HSE06 hybrid DFT run on Pd3NiSb8 (space group R-3) (remark: doubtful: it includes the strain energy of another functional's geometry) finished: energy of formation = -0.4 eV per atom
HISS run on Sc3GeTe2 (space group Fddd) finished: calculated band gap = 0.0 eV
MS-PBEl run on Mg2Pt9Ag (space group P4/mmm), Au_Mg, 1 in 8 (remark: doubtful: it includes the strain energy of another functional's geometry) finished: substitution energy = 2.8 eV
DFT (PBEsol) run on KAuHgS2 (space group P-1), Cd substituting for Au, 1 in 6 finished: lattice constant a = 5.194 Å, lattice constant b = 7.121 Å, lattice constant c = 7.496 Å, mean distance from the doped site to its 2 nearest neighbours = 2.449 Å, change in volume per atom = 1.177 %
r2SCAN meta-GGA run on Hf4Ru7Ge6 (space group Im-3m), Nb substituting for Hf, 1 in 8 finished: substitution energy = 1.4 eV
HSE06 hybrid DFT run on Ag2HgI4 (space group I-42m), Cd_Hg, 1 in 8 finished: calculated widest gap near the Fermi level = 2.400 eV, calculated gap between filled and empty levels = 2.400 eV [lab value: Ag2HgI4 (I-4): band gap 2.45 eV (nanostructure, diffuse reflectance)]
DFT (PBEsol) run on Fe3Ge (space group Pm-3m), Sn_Fe, 8.33% Sn finished: density of states within about 0.4 eV of the Fermi level = 1.030 states/eV per atom, spin polarisation near the Fermi level = -23.48 %, net spin moment of the cell = 18.29 μB, largest spin moment on one atom = 2.571 μB
HSE06 hybrid DFT run on Ti2Pt2AlSb (space group I-42d) finished: density = 9.464 g/cm³, mean distance to the nearest neighbour = 2.572 Å, lattice constant a = 6.057 Å, lattice constant c = 12.14 Å, mean distance from Al to its 10 nearest neighbours = 2.839 Å
HISS run on YNi4ZnSn2 (space group R-3m) finished: calculated band gap = 0.0 eV
HSEsol run on CrFe3Sb4(10-10) surface (space group P-3m1), 10.2 Å film finished: calculated band gap = 0.0 eV
HSE06 hybrid DFT run on Ta2NbVN4 (space group P-6m2), C_N (next to 3 Ta and 3 V), 1 in 16 finished: calculated gap between filled and empty levels = 0.000 eV
r2SCAN meta-GGA run on Sc3SnO(100) surface (space group P4/mbm), 9.2 Å film finished: work function = 2.7 eV
HSE06 hybrid DFT run on Ag2CdSnTeS2Se (space group Cm) finished: energy of formation = -0.4 eV per atom
HSE06 hybrid DFT run on Ca6TaO8 (space group Fm-3m) finished: density of states within about 0.4 eV of the Fermi level = 0.281 states/eV per atom, shear modulus (Hill average) = 70.80 GPa, Young's modulus (Hill average) = 174.2 GPa, elastic constant C11 = 198.8 GPa, elastic constant C12 = 62.00 GPa, elastic constant C44 = 72.45 GPa
r2SCAN meta-GGA run on CdHg3STe3 (space group Amm2) finished: bulk modulus = 43 GPa
HSE06 hybrid DFT run on PtNiSi (space group P4/nmm) finished: calculated band gap = 0.0 eV [lab value: PtNiSi (P-62m): band gap 0 eV (metallic, no gap)]